Benchmark for Ba3Fe3NbSi2O14 (P321)

Curie-Weiss temperature: expt.: -173 K (from the magnetic susceptibility); -180 K; -175 K (langasite, approximate) | calculated: r2SCAN+U -128 K